Computed values

r2SCAN+U+rVV10 gives VCuO$_4$ [Imma] an a-axis lattice thermal conductivity κ$_{lat}$ at 300 K (r2SCAN+U, phonon BTE) of 16.19 W/(m·K), a lattice thermal conductivity along the b axis at 300 K (BTE, r2SCAN+U) of 6.70 W/(m·K), a phonon thermal conductivity in the c direction at 300 K from the BTE with r2SCAN+U force constants of 1.38 W/(m·K), a four-phonon scattering fraction for heat-carrying modes at 300 K from the Boltzmann transport equation with r2SCAN+U of 17.4 %, a phonon mean free path at 50% cumulative lattice thermal conductivity at 300 K (BTE, r2SCAN+U) of 13.8 nm and a directionally averaged isotopically pure lattice thermal conductivity κ$_{lat}$ at 300 K from the Boltzmann transport equation with r²SCAN+U of 8.11 W/(m·K).
isotropic Eliashberg theory in r2SCAN predicts that SrMgIn3 [I-4m2] has a superconducting transition temperature from isotropic Eliashberg theory of 0.0 K.
Eliashberg theory (on r2SCAN's linear response, with PBEsol's spin-orbit correction) gives Sc5HfN4 [C2/m] a linear specific heat coefficient γ$_{el}$ (r2SCAN, incl. any SOC correction) of 8.44 mJ/(mol K²), a r2SCAN superconducting critical temperature from the anisotropic Eliashberg equations with any spin–orbit coupling (SOC) correction applied of 0.0 K, an electron-phonon coupling parameter λ$_{el}$-ph of 0.23, a superconducting transition temperature from isotropic Eliashberg theory of 0.0 K, an electron–phonon coupling constant times mean square phonon energy (r2SCAN, including any spin–orbit correction) of 438 meV² and a r2SCAN logarithmically averaged phonon energy ħω_log, with the spin-orbit coupling correction if any of 36.2 meV.
DFT (r2SCAN) predicts that Ti$_2$Cs$_2$O$_5$ [C2/m] has an average volume per atom of 18.0 A^3/atom.
r2SCAN+rVV10 predicts that ordered In$_{0.75}$Ga$_{0.25}$P [P$\bar{4}$3m] has a phonon thermal conductivity κ$_{ph}$ in the direction where it is highest, from the Boltzmann equation with r2SCAN at 300 K of 47.47 W/(m·K).
Boltzmann equation in r2SCAN, with P's mass set to 72.6 gives Ge$_3$P$_4$ [P$\bar{4}$3m] (temperature: 300, mass of: P, mass: 72.6) a κ$_l$,avg (300 K, BTE, r2SCAN, mass of one element modified) of 16.93 W/(m·K), a maximum directional κ$_L$ at 300 K from the r2SCAN phonon Boltzmann transport equation with one element's mass modified of 16.93 W/(m·K), a lowest directional κ$_L$ at 300 K (r2SCAN, phonon BTE, mass of one element altered) of 16.93 W/(m·K), a ratio of maximum to minimum directional lattice thermal conductivity at 300 K from the Boltzmann transport equation with r2SCAN and an altered atomic mass for one element of 1.00, a r2SCAN BTE isotope-pure κ$_{ph}$ at T = 300 K, averaged over directions, with one element assigned a different mass of 17.92 W/(m·K) and an average frequency-normalised phonon broadening at 300 K from Boltzmann transport in r2SCAN with a modified mass for one element of 0.41 %.
r2SCAN+rVV10 gives InMg$_2$AgTe$_4$ [I$\bar{4}$2m] a mass density of 4.86 g/cm^3, an energy relative to the most stable decomposition products of 9 meV per atom and a cohesive energy per atom of 3.10 eV atom⁻¹.
DFT (r2SCAN) gives Pb4SnTeS4 [R3m] a magnetic moment of 0.00 μ_B/atom.
r2SCAN+rVV10, with independent particles predicts that Ti$_4$KSe$_8$ [R$\bar{3}$m] has an extinction coefficient k of the film at 365 nm of 0.88 and a film refractive index at 365 nm of 2.93.
DFT (r2SCAN) predicts that ordered Cd$_{0.25}$Zn$_{0.75}$Se [P$\bar{4}$3m] has a computed Kane energy parameter of the lowest vertical band-to-band transition of 11.64 eV.
hybrid DFT (HSE06) predicts that RhLiGeO$_4$ [Imma] has a magnetic moment of 0.00 μ_B/atom.
DFT (r2SCAN) predicts that the (10-11) surface of KBa2Nb3O9 [P-3m1] has a surface energy σ of 1.47 J m⁻².
DFT (r2SCAN) gives RuTm$_6$O$_{12}$ [R$\bar{3}$] an average volume per atom of 12.8 A^3/atom.
r2SCAN+rVV10 gives ScGeTe3 [P21/m] an unscreened plasma frequency along a of 1.23 eV, an unscreened plasma frequency along b of 3.41 eV, a ħω_p,c of 1.53 eV and an ω$_p$ (maximum over directions) of 3.41 eV.
Boltzmann equation in the hybrid HSE06 gives HgMg$_2$Te$_3$ [Cc] a ratio of largest to smallest principal lattice thermal conductivity at 300 K from the phonon Boltzmann equation at the HSE06 level of 1.23, a HSE06 Boltzmann-transport lattice thermal conductivity κ$_l$ along the poorest-conducting direction at 300 K of 1.55 W/(m·K), a mean fractional phonon linewidth ⟨Γ/ω⟩ at T = 300 K from HSE06 of 2.2 % and an average lattice thermal conductivity at 300 K from the Boltzmann transport equation (HSE06) of 1.74 W/(m·K).
Boltzmann equation in r2SCAN+U gives CsCuO2 [Cmcm] a lattice thermal conductivity anisotropy κ$_{max}$/κ$_{min}$ at 300 K (r2SCAN+U, BTE) of 10.78, a κ$_{lat}$ along the lowest-conductivity axis (T = 300 K, BTE, r²SCAN+U) of 1.08 W/(m·K), a mean relative phonon linewidth at 300 K (r2SCAN+U) of 4.1 % and a r2SCAN+U BTE lattice thermal conductivity κ$_{lat}$ at 300 K, averaged over x, y and z of 4.62 W/(m·K).
hybrid DFT (HSE06) gives YTiSbO6 [P312] a magnetic moment of 0.00 μ_B/atom.
hybrid DFT (HSE06) gives InMg$_2$AgS$_4$ [Pmn2$_1$] an average volume per atom of 23.8 A^3/atom.
r2SCAN's bands fitted to HSE06's (with spin-orbit coupling) predicts that Ba$_2$CN$_2$F$_2$ [Cmce] (temperature: 900, bands: hse06, carriers: holes, doping: 19) has a band gap used in the calculation (HSE06 with spin-orbit coupling) of 4.70 eV.
r2SCAN+rVV10 gives the ordered Ag$_2$Te$_{0.5}$S$_{2.5}$ (321) surface [I4/m] a surface energy σ of 0.59 J m⁻².
DFT (r2SCAN) gives Li2BaMg10 [Fmmm] a formation energy of -0.04 eV atom⁻¹.
Boltzmann equation in r2SCAN, with S's mass set to 79 gives LaTlS$_2$ [R$\bar{3}$m] (temperature: 300, mass of: S, mass: 79.0) a share of κ$_{lat}$ due to interband phonon tunnelling at 300 K (r2SCAN, Boltzmann equation, mass substitution on one element) of 7.27 %, a four-phonon contribution to the total scattering rate of heat-carrying phonons at 300 K with one element's mass modified (BTE, r2SCAN) of 25.3 %, a Λ$_{50}$ at 300 K (phonon BTE, r2SCAN, mass of one element changed) of 4.1 nm, a κ$_{ph}$,a (300 K, r2SCAN BTE, modified mass for one atomic species) of 1.38 W/(m·K), a b-axis lattice thermal conductivity at 300 K (BTE, r2SCAN) with the atomic mass of one element changed of 1.38 W/(m·K) and a κ$_L$ along c at 300 K (r2SCAN BTE, mass of one atomic species changed) of 0.71 W/(m·K).
DFT (r2SCAN) predicts that OsLiGe$_4$ [I4/mcm] has a computed VBM–CBM gap of 0.00 eV.
DFT (r2SCAN) gives GaHg$_2$CuS$_4$ [I$\bar{4}$2m] a mass density of 6.24 g/cm^3, an energy relative to the most stable decomposition products of 33 meV per atom and a cohesive energy per atom of 2.88 eV atom⁻¹.
DFT (r2SCAN) gives AuRh$_2$Zr [Fm$\bar{3}$m] a spin polarization of the current (negative for minority spin) of 0.00 %, a smallest unscreened plasma frequency for any polarisation direction of 4.20 eV, an ω$_p$ (maximum over directions) of 4.20 eV, a bulk resistivity times mean free path, ρ$_{0λ}$ of 10.1 10⁻¹⁶ Ω m², a resistivity–mean free path product along the most favorable axis of 10.1 10⁻¹⁶ Ω m² and a resistivity times electron mean free path along the axis where the product is largest of 10.1 10⁻¹⁶ Ω m².
Boltzmann equation in r2SCAN predicts that GaSc$_3$O$_6$ [R$\bar{3}$] has an off-diagonal share of the lattice thermal conductivity at 300 K from r2SCAN Boltzmann transport of 6.36 %, a lattice thermal conductivity anisotropy ratio κ$_{max}$/κ$_{min}$ at 300 K (BTE, r2SCAN) of 1.09, a smallest principal value of the lattice thermal conductivity tensor at 300 K calculated with the r²SCAN functional of 12.0 W/(m·K), a mean relative phonon linewidth at 300 K (BTE, r2SCAN) of 1.53 % and a direction-averaged lattice contribution to the thermal conductivity at 300 K from Boltzmann transport theory at the r2SCAN level of 12.73 W/(m·K).
r2SCAN+rVV10 predicts that MoTe$_2$O$_7$ [P2$_1$/c] has a computed Kane energy parameter of the lowest vertical band-to-band transition of 0.06 eV.
hybrid DFT (HSE06) gives BiMg$_2$N [Pnma] a magnetic moment of 0.00 μ_B/atom.
DD-r2SCANH with spin-orbit coupling gives Sc$_2$CdSe$_4$ [Fd$\bar{3}$m] a computed VBM–CBM gap of 1.48 eV.
HSE06 with independent particles, at long wavelengths predicts that β-Ge$_3$N$_4$ (wavelength: 589) has a n(0) (HSE06, IPA) of 2.05 and a Δn(ω→0) (IPA on HSE06 bands) of 0.029. In the lab, Ge3N4 (Fd-3m) shows a refractive index of 2.4 (Brillouin scattering combined with laser ultrasonics).
r2SCAN+U+rVV10, without spin-orbit coupling, at 300 K gives K2TiHF7 [P21/m] an electron DOS mass of 47.47 m_0 and a hole density-of-states effective mass of 21.02 m_0.
r2SCAN+U, with HSE06's ε∞ predicts that CoLiPO$_4$ [Cc] has a max. k_t² of 3.3 %, a highest longitudinal piezoelectric g constant of 123.6 mV m/N, a highest thin-film figure of merit for energy harvesting (e31,f²/ε) of 3.9 GPa and a largest squared coupling factor of the thickness-shear mode of 6.6 %.